Ge4Se3S, ultrathin sheet by HSEsol (remark: doubtful: it includes the strain energy of another functional's geometry) => ΔE_mix vs. isostructural 2D GeSe and 2D GeS 4.070 meV/atom
MoZrS4 [#187] by GFN1-xTB (tight binding) (remark: doubtful: it relaxed to a cell whose proportions differ from the given one's by over 8%) => near-Fermi-level density of states (DOS, window half-width ≈ 0.4 eV) 0.232 states/eV per atom
(0001)-oriented hexagonal La2O3 surface [#164], thickness t = 6.2 Å by revPBE => ionization potential 5.31 eV
CoPdSi2 [P21], (100) surface, 13.9 Å film by DFT (r2SCAN) => near-Fermi-level density of states (DOS, window half-width ≈ 0.2 eV) 0.465 states/eV per atom
(110)-oriented rock-salt LaSe surface, thickness t = 4.3 Å by DFT-PBEsol => surface energy per unit area 1.01 J m⁻²
CsYCdTe2Se [#63] by PET-OMat-S+D3(BJ) (machine-learned potential) => compression modulus 23 GPa
YPb3 [Pm-3m] by DFT-PBE => atomic volume 29.4 Å³/atom [experiment: volume 28.05 Å³/atom (diffraction)]
Fe2Co [#69] by WC => magnetic moment 2.27 μB per atom
K2Se3 [#36] by DFT (LDA) => enthalpy of formation -0.83 eV/atom
TiSnSi8C10 [#160] by DFT-PBE (remark: doubtful: the cell and its end members may not have kept one structure) => mixing energy relative to SnSi4C5 and TiSi4C5 in the R3m structure 3.968 meV/atom
layered hexagonal ScN by DFT-PBEsol => crystal density 3.725 g/cm^3, average distance from each atom to its closest neighbor 2.131 Å, mean interatomic distance between scandium and its 4 nearest neighbouring atoms 2.155 Å [experiment: ScN (cubic, Fm-3m): density 4.21 g/cm³ (theoretical density)]
(001)-oriented rock-salt CaSe surface [#225], thickness t = 17.9 Å by BLYP (remark: doubtful: it includes the strain energy of another functional's geometry) => surface energy per unit area 0.26 J m⁻²
L1₀-ordered AgAu by PW91 => near-Fermi-level density of states (DOS, window half-width ≈ 0.4 eV) 0.278 states/eV per atom
Mo4S7Se [P3m1], In substituting for Mo (site 3 of 4), 1 in 16 by PBE+D3(BJ) => ΔE_sub 5.34 eV
SnSi5C6 [#146] by DFT-PBEsol => calculated largest Eg near the Fermi energy 2.225 eV, calculated occupied-unoccupied gap 2.225 eV
Bi3SbTe6 [Pm] by HSE06@PBE => calculated energy gap 0.70 eV